First-principles data

At the r²SCAN+rVV10 level, TlK2Cl3 in Immm, #71 shows a calculated density of 3.48 g/cc, a signed distance to the hull of all other phases (positive above) of 13 meV per atom and an atomisation energy per atom of 3.27 eV atom⁻¹.

At the PBE level, EuBa2I4Cl2 in C2/c, #15 shows a mean atomic volume of 53.4 Å^3/atom.

At the PBE level, Cs2Li3GaS4 in C222 shows a calculated density of 3.30 g/cc, a signed distance to the hull of all other phases (positive above) of -39 meV per atom and an atomisation energy per atom of 3.37 eV atom⁻¹.

According to r²SCAN, Mo3SeI4 in C2/m has a formation energy per atom of -0.50 eV atom⁻¹.

According to PBE, Fe4Mn2Cs3As6 in Immm, #71 has a net spin moment of 0.00 μB per atom.

At the r²SCAN level, HgMoO4 in C2/c shows a mean atomic volume of 13.8 Å^3/atom. As measured, HgMoO4 (C2/c) has a volume of 13.58 Å³/atom (diffraction).

According to HSE06, CuLi2Sb in F-43m, #216 has a formation energy per atom of -0.53 eV atom⁻¹.

According to r²SCAN, spinel MgY2S4 in Fd-3m, #227 has a calculated density of 3.17 g/cc, a signed distance to the hull of all other phases (positive above) of 11 meV per atom and an atomisation energy per atom of 5.30 eV atom⁻¹. When MgY2S4 (α, Yb3S4 type, Pnma) is measured, the density is 3.64 g/cm³ (low-temperature modification, X-ray).

At the r²SCAN+rVV10 level, H3O10MgS3F3 in R3, #146 shows a mean atomic volume of 13.2 Å^3/atom.

According to r²SCAN linear response, perovskite CoCaH3 (transition: Néel) has a Weiss constant θ from linear-response Jij of -1058 K, a spin-wave bandwidth (linear response) of 239 meV and a magnon velocity vm calculated by the linear-response method of 70.2 km s⁻¹.

According to r²SCAN, TlFe(SeO4)2 in P321 has a magnetization μ_0M (r2SCAN) of 0.31 T.

At the PBE level, W2Tm2Ba3O12 in P-4m2, #115 shows a mean atomic volume of 15.2 Å^3/atom.

At the vdW-DF-cx level, CdInS2Cl in P3m1 shows a calculated band gap of the free-standing monolayer of 1.40 eV.

At the r²SCAN level, MgMnNi4 in F-43m shows a calculated density of 7.01 g/cc, an atomisation energy per atom of 4.08 eV atom⁻¹ and a DOS(EF) of 0.733 per eV per atom.

At the r²SCAN level, IrAs3 in Im-3, #204 shows a formation energy per atom of -0.49 eV atom⁻¹.

According to HSE06, PtY6I10 in P-1, #2 has a calculated energy band gap of 1.09 eV.

At the r²SCAN+rVV10 level, AuBa2SbO3 in I4mm, #107 shows a net spin moment of 0.00 μB per atom.

At the PBE level, YF in P-3m1, #164 shows a mean atomic volume of 19.8 Å^3/atom.

According to r²SCAN+U fit to orders, Ni2BrCl3 in R-3m, #166 (transition: Curie) has a paramagnetic Curie temperature θp by total-energy mapping of magnetic orders of 59 K.

At the r²SCAN level, Pd4Sn7Bi in C2/c shows a shear modulus μ of 26 GPa and a Young modulus of 70 GPa.

At the r²SCAN level, Zn3MgSe4 in Pmn2_1, #31 shows a mean atomic volume of 23.6 Å^3/atom.

According to r²SCAN, Bi4Ni3Pr3 in I-43d, #220 has a shear modulus μ of 30 GPa and a Young modulus of 80 GPa.

According to r²SCAN, Gd2O3 in Pnma, #62 has a calculated density of 8.90 g/cc, a signed distance to the hull of all other phases (positive above) of 103 meV per atom and an atomisation energy per atom of 6.93 eV atom⁻¹. Experiment gives Gd2O3 (Ia-3) a density of 7.4 g/cm³ (approximate).

According to r²SCAN+rVV10, CoThGeH2 in P-6m2, #187 has a calculated density of 9.57 g/cc, an atomisation energy per atom of 4.54 eV atom⁻¹ and a DOS(EF) of 0.588 per eV per atom.

According to PBE, Ir2SrO6 in P2_1/m, #11 has a net spin moment of 0.00 μB per atom.

According to r²SCAN, La8I7 in P-6m2 (no spin) has a mean atomic volume of 35.2 Å^3/atom.

According to HSE06, HfCu3LiS4 in P-43m, #215 has a calculated smallest direct gap of 3.29 eV.

According to a study of an altermagnet's splitting in HSE06 (with r²SCAN's k-mesh correction), NaMn2AsTe in I4mm has a HSE06 mean altermagnetic band splitting of 0.255 eV.

According to r²SCAN, MnMgN2 in R-3m, #166 has a calculated density of 4.92 g/cc, a signed distance to the hull of all other phases (positive above) of -170 meV per atom and an atomisation energy per atom of 4.48 eV atom⁻¹.

According to PBE, VLi2Cl4 in Imma, #74 has a mean atomic volume of 20.3 Å^3/atom.

At the r²SCAN level, NiCoF6 in R-3 shows a calculated density of 4.45 g/cc, a signed distance to the hull of all other phases (positive above) of 2 meV per atom and an atomisation energy per atom of 3.88 eV atom⁻¹.

At the r²SCAN level, FeLiN in Pmma, #51 shows a mean atomic volume of 10.9 Å^3/atom.